DFT results

With r²SCAN, we obtain for Ba5V5O14 (space group P-3m1) (+0.5% biaxial strain in the (0001) plane) a length of lattice vector a of 5.803 Å, a lattice parameter c of 12.01 Å, a calculated density of 5.524 g cm⁻³, an average nearest-neighbor distance ⟨d_NN⟩ of 2.038 Å, a smallest first-neighbour distance of oxygen of 1.701 Å and a longest O bond length in the first coordination shell of 2.009 Å. Experiment gives unstrained Ba5V5O14 (P-3m1) a = 5.78, c = 11.897 Å (powder, Guinier XRD).

With r²SCAN, we obtain for MgHf4C2As (space group P-6m2) (+0.8% [0001] uniaxial strain) a length of lattice vector a of 3.339 Å, a lattice parameter c of 14.17 Å, a calculated density of 10.16 g cm⁻³, an average nearest-neighbor distance ⟨d_NN⟩ of 2.469 Å, a smallest first-neighbour distance of magnesium of 3.307 Å and a longest Mg bond length in the first coordination shell of 3.339 Å.

With GGA-PBEsol, we obtain for Al4PtCoRh2 (space group R-3m) a length of lattice vector a of 4.189 Å, a lattice parameter c of 20.55 Å, a calculated density of 9.053 g cm⁻³, an average nearest-neighbor distance ⟨d_NN⟩ of 2.505 Å, a smallest first-neighbour distance of aluminum of 2.471 Å and a longest Al bond length in the first coordination shell of 3.082 Å.

With HSE06+D3, we obtain for AuAsS (space group Pca21) ((001)-plane biaxial strain: +1.5%) a length of lattice vector a of 8.156 Å, a unit-cell edge length b of 5.887 Å, a lattice parameter c of 5.616 Å, a calculated density of 7.487 g cm⁻³, an average nearest-neighbor distance ⟨d_NN⟩ of 2.310 Å and a smallest first-neighbour distance of arsenic of 2.259 Å.

With GGA-PBEsol, we obtain for ZnNaK2F6 (space group I4/m) a length of lattice vector a of 5.848 Å, a lattice parameter c of 8.331 Å, a calculated density of 3.270 g cm⁻³ and an average nearest-neighbor distance ⟨d_NN⟩ of 2.138 Å.

Calculations on Al2CuAgTe4 (space group I-4) with GGA-PBEsol yield a length of lattice vector a of 6.129 Å, a lattice parameter c of 12.08 Å, a calculated density of 5.384 g cm⁻³ and an average nearest-neighbor distance ⟨d_NN⟩ of 2.604 Å.

With HSE, we obtain for PdRbCsH4 (space group I-4m2) a length of lattice vector a of 6.299 Å, a lattice parameter c of 8.346 Å, a calculated density of 3.298 g cm⁻³ and an average nearest-neighbor distance ⟨d_NN⟩ of 2.065 Å.

With r²SCAN, we obtain for ordered La2Ni3AuSi0.5Ge3.5 (space group I-42m) a length of lattice vector a of 5.996 Å, a lattice parameter c of 19.80 Å, a calculated density of 8.575 g cm⁻³, an average nearest-neighbor distance ⟨d_NN⟩ of 2.582 Å, a smallest first-neighbour distance of gold of 2.555 Å and a longest Au bond length in the first coordination shell of 2.556 Å.

With r²SCAN, we obtain for Ba2SnTiO6 (space group P4/mmm) (started as P4/mmm) a length of lattice vector a of 5.744 Å, a lattice parameter c of 4.079 Å, a calculated density of 6.630 g cm⁻³, an average nearest-neighbor distance ⟨d_NN⟩ of 2.176 Å and a minimum distance from Sn to any other atom of 2.039 Å.

With r²SCAN, we obtain for TcMgF6 (space group R-3) (pressurized to 10 GPa) a length of lattice vector a of 4.636 Å, a lattice parameter c of 13.60 Å, a calculated density of 4.649 g cm⁻³ and an average nearest-neighbor distance ⟨d_NN⟩ of 1.921 Å.

Calculations on ordered WReS2.5Te1.5 (space group P3m1) ((0001)-plane biaxial strain: -1%) with r²SCAN+D3(BJ) yield a length of lattice vector a of 3.202 Å, a lattice parameter c of 26.58 Å, a calculated density of 9.026 g cm⁻³, an average nearest-neighbor distance ⟨d_NN⟩ of 2.505 Å, a smallest first-neighbour distance of tellurium of 2.697 Å and a longest Te bond length in the first coordination shell of 2.787 Å.

Calculations on Al3Zr2 (space group Fdd2) ((001)-plane biaxial strain: -1%) with r²SCAN yield a length of lattice vector a of 9.489 Å, a unit-cell edge length b of 13.80 Å, a lattice parameter c of 5.597 Å, a calculated density of 4.773 g cm⁻³, an average nearest-neighbor distance ⟨d_NN⟩ of 2.718 Å and a smallest first-neighbour distance of aluminum of 2.621 Å. Measurements on Al3Zr2 (Fdd2) find a = 9.601, b = 13.906, c = 5.574 Å (on the paper's own axes). Measurements on unstrained Al3Zr2 (Fdd2) find a density of 4.7 g/cm³ (X-ray density).

With r²SCAN, we obtain for Sc8AlInBi2N4 (space group Imm2) (+3% biaxial strain in the (001) plane) a length of lattice vector a of 3.421 Å, a unit-cell edge length b of 29.70 Å, a lattice parameter c of 5.645 Å, a calculated density of 5.649 g cm⁻³, an average nearest-neighbor distance ⟨d_NN⟩ of 2.452 Å and a smallest first-neighbour distance of indium of 3.170 Å.

With r²SCAN, we obtain for AuSbSe (space group C2/m) (pressurized to 2 GPa) a length of lattice vector a of 11.72 Å, a unit-cell edge length b of 3.912 Å, a lattice parameter c of 6.736 Å, a calculated density of 8.849 g cm⁻³, an average nearest-neighbor distance ⟨d_NN⟩ of 2.601 Å and a smallest first-neighbour distance of antimony of 2.648 Å.

Calculations on Al6InP7 (space group R3m) with HSE yield a length of lattice vector a of 3.909 Å, a lattice parameter c of 67.12 Å, a calculated density of 2.767 g cm⁻³, an average nearest-neighbor distance ⟨d_NN⟩ of 2.375 Å, a smallest first-neighbour distance of aluminum of 2.351 Å and a longest Al bond length in the first coordination shell of 2.386 Å.

Calculations on Cd2BaCs2S4 (space group C2/m) with HSE yield a length of lattice vector a of 17.00 Å, a unit-cell edge length b of 4.399 Å, a lattice parameter c of 8.433 Å, a calculated density of 4.258 g cm⁻³, an average nearest-neighbor distance ⟨d_NN⟩ of 2.837 Å and a β (conventional cell) of 110.7 deg.

With GGA-PBEsol, we obtain for CuAlTe2 (space group Pmn21) a length of lattice vector a of 4.273 Å, a unit-cell edge length b of 8.467 Å, a lattice parameter c of 5.982 Å, a calculated density of 5.305 g cm⁻³ and an average nearest-neighbor distance ⟨d_NN⟩ of 2.549 Å. Measurements on CuAlTe2 (chalcopyrite, I-42d) find a density of 5.5 g/cm³.

Calculations on Na4LiI5 (space group R-3m) (-1% biaxial strain in the (11-20) plane) with HSE yield a length of lattice vector a of 4.486 Å, a lattice parameter c of 55.10 Å, a calculated density of 3.768 g cm⁻³, an average nearest-neighbor distance ⟨d_NN⟩ of 3.146 Å, a smallest first-neighbour distance of sodium of 3.195 Å and a longest Na bond length in the first coordination shell of 3.229 Å.

With r²SCAN+rVV10, we obtain for TaZrTiSe6 (space group P3m1) ((0001)-plane biaxial strain: +3%) a length of lattice vector a of 3.718 Å, a lattice parameter c of 18.20 Å, a calculated density of 6.050 g cm⁻³, an average nearest-neighbor distance ⟨d_NN⟩ of 2.635 Å, a smallest first-neighbour distance of tantalum of 2.638 Å and a longest Ta bond length in the first coordination shell of 2.639 Å.

Calculations on HfSn3S3Se5 (space group P3m1) ((0001)-plane biaxial strain: -1%) with r²SCAN+rVV10 yield a length of lattice vector a of 3.714 Å, a lattice parameter c of 24.69 Å, a calculated density of 5.774 g cm⁻³, an average nearest-neighbor distance ⟨d_NN⟩ of 2.628 Å, a smallest first-neighbour distance of sulfur of 2.545 Å and a longest S bond length in the first coordination shell of 2.591 Å.

Calculations on alpha-nickel sulphide (space group P63/mmc) ((0001)-plane biaxial strain: -0.75%) with r²SCAN yield a length of lattice vector a of 3.387 Å, a lattice parameter c of 5.251 Å, a calculated density of 5.777 g cm⁻³, an average nearest-neighbor distance ⟨d_NN⟩ of 2.355 Å, a smallest first-neighbour distance of nickel of 2.355 Å and a longest Ni bond length in the first coordination shell of 2.626 Å. In the lab, unstrained NiS (NiAs type, P63/mmc) shows a density of 5.5 g/cm³. In the lab, unstrained NiS (hexagonal, P63/mmc) shows a = 3.44, c = 5.35 Å.

Calculations on IrFe3 (space group P4/mmm) with GGA-PBEsol yield a length of lattice vector a of 4.124 Å, a lattice parameter c of 2.884 Å, a calculated density of 12.18 g cm⁻³ and an average nearest-neighbor distance ⟨d_NN⟩ of 2.516 Å.

With HSE, we obtain for tricopper phosphide (space group Pm-3m) a length of lattice vector a of 4.406 Å, a calculated density of 4.304 g cm⁻³ and an average nearest-neighbor distance ⟨d_NN⟩ of 2.203 Å. In the lab, Cu3P (P63cm) shows a density of 7.147 g/cm³.

With HSE, we obtain for huanzalaite (magnesium wolframate) ((001)-plane biaxial strain: -0.5%) a length of lattice vector a of 4.666 Å, a unit-cell edge length b of 5.656 Å, a lattice parameter c of 4.945 Å, a calculated density of 6.928 g cm⁻³, an average nearest-neighbor distance ⟨d_NN⟩ of 1.870 Å and a smallest first-neighbour distance of tungsten of 1.788 Å. Measurements on MgWO4 (P2/c) find a = 4.686, b = 5.674, c = 4.927 Å (powder XRD, on the paper's own axes). Measurements on unstrained MgWO4 (P2/c) find a density of 6.89 g/cm³.